{"compound": "rutile HfO2", "system": "-1% (001) biaxial strain", "method": "HSE06@PBE", "theoretical Eg [eV]": 5.81, "expt.": "HfO2 (phase not stated): band gap = 5.6 eV (approximate, gate dielectric)"}
{"compound": "WSSe", "system": "atomically thin sheet, uniaxially strained in-plane by +1%, normal to a shortest lattice vector", "method": "RPBE", "theoretical Eg [eV]": 1.68}
{"compound": "Ga2In2P3As", "space_group": "R3m", "system": "+2% strain applied along the [0001] axis", "method": "DFT-r2SCAN", "theoretical Eg [eV]": 0.47}
{"compound": "Si2N2O", "space_group": "Cmc21", "system": "-0.5% strain applied along the [001] axis", "method": "HSE06@PBE", "theoretical Eg [eV]": 6.43}
{"compound": "Pb3H5Br", "space_group": "Cmc21", "system": "at p = 4.5 GPa", "method": "SCAN", "theoretical Eg [eV]": 0.00}
{"compound": "HfSSe", "space_group": "P3m1", "method": "GW (G0W0@PBE)", "theoretical Eg [eV]": 1.29}
{"compound": "potassium yttrium fluoride (KYF4)", "space_group": "R-3m", "method": "HSE06@PBE", "theoretical Eg [eV]": 9.23}
{"compound": "Hf2S2SeTe", "space_group": "P3m1", "method": "DFT-HSE06", "theoretical Eg [eV]": 0.00}
{"compound": "PtPd2IrSi4", "space_group": "Pm", "method": "DFT-PBE", "theoretical Eg [eV]": 0.00}
{"compound": "barium strontium titanium oxide (Ba2SrTi3O9)", "space_group": "Cm", "method": "DFT-PBEsol", "theoretical Eg [eV]": 2.06}
{"compound": "TiSiO4", "space_group": "Cmmm", "system": "-2% (001) biaxial strain", "method": "DFT-PBE", "theoretical Eg [eV]": 1.07}
{"compound": "Al3AsSb2", "space_group": "P3m1", "method": "GW (G0W0@PBE)", "theoretical Eg [eV]": 0.92}
{"compound": "Ge3N4", "space_group": "I-43d", "method": "r2SCAN+rVV10", "theoretical Eg [eV]": 2.27}
{"compound": "Ga5P3As2", "space_group": "R3m", "method": "r2SCAN0+D4", "theoretical Eg [eV]": 2.66, "expt.": "GaAs0.4P0.6 (alloy, F-43m): band gap = 2.1 eV (300 K)"}
{"compound": "InAlSc2Y2N6", "space_group": "P2/m", "method": "DFT (LDA)", "theoretical Eg [eV]": 0.67}
{"compound": "hafnium zirconium tantalum silicide (HfZr2TaSi4)", "space_group": "Pmmm", "system": "at p = 1.5 GPa", "method": "DFT-PBE", "theoretical Eg [eV]": 0.00}
{"compound": "ordered Cd0.5Zn0.5Se", "space_group": "R3m", "method": "DFT (LDA)", "theoretical Eg [eV]": 0.48, "expt.": "Cd0.5Zn0.5Se (alloy, F-43m): band gap = 2.1 eV (experimental value quoted from Adachi's 2009 compilation)"}
{"compound": "Sn2SiGe3", "space_group": "Cm", "system": "+0.5% strain applied along the [010] axis", "method": "DFT (LDA)", "theoretical Eg [eV]": 0.00}
{"compound": "titanium oxide (TiO2)", "space_group": "P42/mnm", "system": "same cell size and shape as GeO2", "method": "DFT-r2SCAN", "theoretical Eg [eV]": 2.40, "expt.": "unstrained TiO2 (rutile, P42/mnm): band gap = 3.0 eV (bulk)"}
{"compound": "aluminum tantalum oxide (AlTaO4)", "space_group": "C2/m", "system": "-2.25% strain applied along the [010] axis", "method": "HSE06@PBE", "theoretical Eg [eV]": 6.12}
{"compound": "ZnSiN2", "space_group": "P-6m2", "method": "PBE+D3(BJ)", "theoretical Eg [eV]": 0.00}
{"compound": "α-Ta5Si3", "space_group": "I4/mcm", "system": "+1.6% biaxial strain in the (001) plane", "method": "DFT-r2SCAN", "theoretical Eg [eV]": 0.00, "expt.": "unstrained Ta5Si3 (I4/mcm): band gap = 0 eV (metallic, no gap)"}
{"compound": "ZnCr4SiC2", "space_group": "P-6m2", "method": "DFT (LDA)", "theoretical Eg [eV]": 0.00}
{"compound": "ordered Hf0.5Zr0.5O2", "space_group": "P-4m2", "system": "+3.38% shear deformation between [110] and [001]", "method": "GW (G0W0@PBEsol)", "theoretical Eg [eV]": 5.96}